Task: estimate the PBEsol result for a B20 rhodium monogermanide(001) slab (4.9 Å film).
Answer: work function 4.6 eV

Task: estimate the RPBE result for a tetragonal VCr2O6(001) slab (space group P42/mnm, #136) (12.8 Å film).
Answer: work function 4.1 eV

Q: What does revPBE give for a rhombohedral MgCu3(11-20) slab (space group R-3m, #166) (6.8 Å film)?
A: The work function is 3.4 eV.

Q: What does PBE give for the (001) surface of ZrSi2 (space group Cmcm) (7.3 Å film)?
A: The work function is 4.0 eV.
Experimentally, ZrSi2 (Cmcm) has a work function of 3.9 eV.

Q: What does PBEsol give for the (11-20) surface of hcp Re (space group P63/mmc) (6.9 Å film)?
A: The work function is 4.7 eV.
As measured, it has a work function of 5.08 eV (single crystal, (11-20) face, clean surface, field emission).

Q: What does r2SCAN give for a (100) film of MnFeB2 (about 7 Å thick (on the ordered crystal's own axes)) (remark: doubtful)?
A: The work function is 4.7 eV.

Task: estimate the PBEsol result for a rhombohedral PdNi4(10-11) slab (space group R-3m, #166) (6.6 Å film).
Answer: work function 4.9 eV

Task: estimate the r2SCAN result for the (010) surface of CoPtSi2 (space group Pmc21) (17.7 Å film).
Answer: work function 4.7 eV

Task: estimate the r2SCAN+D3(BJ) result for a β-lithium aluminide(110) slab (15.7 Å film).
Answer: work function 4.1 eV

Task: estimate the revPBE result for a rock-salt lead monotelluride(110) slab (space group Fm-3m, #225) (6.8 Å film).
Answer: work function 4.3 eV
When PbTe (cubic, Fm-3m) is measured, the work function is 5 eV (298 K).

Task: estimate the PW91 result for a B2 AgCd(110) slab (11.7 Å film).
Answer: work function 4.3 eV

Task: estimate the LDA result for an isolated sheet of monoclinic Mo3ReS8 (space group Cm, #8) (2 layers) (remark: doubtful).
Answer: work function 4.4 eV

Task: estimate the LDA result for a (110)-oriented film of LaAu (about 10 Å thick, with Y for the outermost La).
Answer: work function 3.5 eV

Task: estimate the PBE+D4 result for a neutral In-on-Te antisite defect (next to 3 Ga) in a sheet of InGaTe2 (36-atom cell) (remark: doubtful).
Answer: work function 4.6 eV

Q: What does LDA give for an orthorhombic MgAl2(100) slab (space group Cmcm, #63) (8.3 Å film)?
A: The work function is 3.9 eV.

Q: What does LDA give for a tetragonal LaMn2Si2(101) slab (space group I4/mmm, #139) (3.7 Å film)?
A: The work function is 4.8 eV.

Task: estimate the PBE result for an orthorhombic HfZrSi2(010) slab (space group Pmc21, #26) (10.6 Å film).
Answer: work function 3.9 eV

Q: What does PBE give for a tetragonal Zr2CN(110) slab (space group P4/mmm, #123) (9.3 Å film)?
A: The work function is 3.0 eV.

Q: What does PBEsol give for the (001) surface of FeSi-type OsSi (space group P213) (9.5 Å film)?
A: The work function is 4.9 eV.

Task: estimate the PBEsol result for the (110) surface of Heusler TaRu2Al (space group Fm-3m) (8.7 Å film).
Answer: work function 4.7 eV

Task: estimate the r2SCAN result for a fcc copper(111) slab (16.8 Å film).
Answer: work function 4.8 eV
Experiment gives it a work function of 4.94 eV (fcc, (111) face, photoemission spectral width with He I).

Task: estimate the r2SCAN result for the (11-20) surface of HfZrC2 (space group P-6m2) (8.3 Å film).
Answer: work function 3.5 eV

Q: What does r2SCAN+rVV10 give for an isolated sheet of rhombohedral InSbSeTe2 (space group R3m, #160) (2 layers) (remark: doubtful)?
A: The work function is 4.3 eV.

Q: What does PBE give for a trigonal PtNiSi(11-20) slab (space group P3m1, #156) (7.8 Å film)?
A: The work function is 4.9 eV.

Q: What does PBE give for the (11-20) surface of HfZrN2 (space group P-6m2) (4.7 Å film)?
A: The work function is 3.1 eV.

Task: estimate the HSE06 result for an isolated sheet of rhombohedral GeSb2SeTe3 (space group R3m, #160) (2 layers) (remark: doubtful: the step to a band edge, which was taken from another method's bands, may not hold here).
Answer: work function 6.1 eV

Q: What does PBEsol give for a Sb-for-S substitution in a sheet of B6C3SeS2 (1 in 6) (remark: doubtful)?
A: The work function is 4.1 eV.

Task: estimate the PBEsol result for a manganese aluminium boride MAB phase(100) slab (5.7 Å film).
Answer: work function 4.3 eV

Q: What does revPBE give for the (0001) surface of AuAg2 (space group P-3m1) (14.5 Å film)?
A: The work function is 4.4 eV.

Task: estimate the PBE+D3(BJ) result for N at a substitutional site in a sheet of carbon (C) (1 in 32).
Answer: work function 3.5 eV

Q: What does r2SCAN give for the (100) surface of TaNbN2 (space group Imm2) (8.7 Å film)?
A: The work function is 4.4 eV.

Q: What does PBEsol give for an α-elemental chromium(001) slab (12.7 Å film) (remark: doubtful)?
A: The work function is 3.8 eV.
When Cr (Im-3m) is measured, the work function is 4.5 eV (in vacuum).